Simulation summary

[PET-MAD-S 1.6 (machine-learned potential)] trigonal ordered CuS₀.₅Se₀.₂₅Te₀.₂₅ in P3m1: formation energy = -0.21 eV per atom
[SevenNet-l3i5 (machine-learned potential)] SnGe3Se4 in Pm (remark: doubtful: it includes the strain energy of another functional's geometry): formation energy = -0.27 eV per atom
[PBE+SOC] tetragonal InGa₂P₃ in I4̄m2: calculated band gap = 1.35 eV
[PBE+D3(BJ)] BiSb3SeTe5 in R3m, +0.75% shear strain between [100] and [010] (remark: doubtful: the gap is so narrow that the bands may be crossed or inverted): calculated band gap = 0.09 eV
[r²SCAN] cubic OsO₃ in Pm3̄m (remark: doubtful): density of states within about 0.2 eV of the Fermi level = 0.358 states/eV per atom
[PBE+D3(BJ)] rhombohedral AlB₅N₆ in R32, biaxial ε∥ = +1%, (0001) plane: hole mass (harmonic mean over directions) = 1.019 m_e, energy relative to the unstrained cell = 5.700 meV/atom, mean in-plane stress, positive in tension = 9.489 GPa
[GGA-PBE] orthorhombic Fe₅Co₄Ni in Cmmm, biaxial ε∥ = +2.4%, (001) plane: net magnetic moment = 2.13 μB per atom [experimental value: unstrained Fe5Co4Ni (alloy, Im-3m): saturation moment per atom 2.126 μB (300 K, VSM saturation at room temperature)]
[HSE06@PBE] GaBN2 in P3m1, +1.6% biaxial strain in the (0001) plane: calculated smallest direct gap = 4.497 eV
[GGA-PBE] ScTa in P4/mmm: volume = 20.2 Å³ per atom
[MACE-MPA-0 (machine-learned potential)] monoclinic Ag₂CaO₂ in C2/c: lowest optical phonon at the zone centre (negative if imaginary) = 40.14 cm⁻¹
[LDA] trigonal ordered AlP₀.₅As₀.₅ in P3m1, biaxial ε∥ = +1%, (0001) plane: strain normal to the (0001) plane = -0.538 %
[GGA-PBEsol] CsSnI₂Br perovskite in P4/mmm (remark: doubtful: the gap is so narrow that the bands may be inverted): mean electron effective mass = 0.06 electron masses
[GGA-PBEsol] monoclinic InAl₂AsBi₂ in Cm: density = 6.041 g/cm³, mean distance to the nearest neighbour = 2.598 Å, lattice constant a = 14.62 Å, lattice constant b = 4.401 Å, lattice constant c = 6.233 Å, β of the conventional cell = 114.9 °
[GGA-PBEsol] tetragonal Sr₂AlNbO₆ in P4/mmm: volume = 12.0 Å³ per atom
[optB88-vdW] hexagonal BN in P6̄m2: density of states within about 0.2 eV of the Fermi level = 0.227 states/eV per atom, mean Fermi velocity = 8.520 10⁵ m/s, energy relative to the P63/mmc structure = 2566 meV/atom
[PBE+U] Cr₃CoS₄Br₄, nanosheet, -1.2% uniaxial strain along the shortest lattice vector: largest spin moment on one atom = 3.100 μB
[HSE06@PBE] trigonal PbCdSe₂ in P3m1: calculated band gap = 1.51 eV
[PET-OMat-S (machine-learned potential)] ZrTi2Cr2N5 in R3m: volume = 9.7 Å³ per atom
[PBE+U] orthorhombic RbTl₂CoO₃ in Pmmn: formation energy = -1.15 eV per atom
[GGA-PBE] Zn2SiO4 in I-42d: mean electron effective mass = 0.33 electron masses
[PBE0] tetragonal CO₂ in P4₃2₁2: calculated band gap = 9.64 eV
[MACE-MPA-0 (machine-learned potential)] orthorhombic Sr₃Sb₄ in Fdd2 (remark: without LO-TO splitting): highest zone-center phonon frequency = 142 cm⁻¹
[GGA-PBEsol] orthorhombic PdSi in Pmmn: density = 7.997 g/cm³, mean distance to the nearest neighbour = 2.462 Å, lattice constant a = 3.317 Å, lattice constant b = 3.366 Å, lattice constant c = 5.004 Å, mean distance from the Pd site to its 10 nearest neighbours = 2.664 Å [experimental value: PdSi (Pnma): density 7.69 g/cm³]
[GGA-PBEsol] hexagonal ordered W₀.₃₇₅Mo₀.₆₂₅N in P6̄m2, +0.75% [0001] uniaxial strain: volume = 9.9 Å³ per atom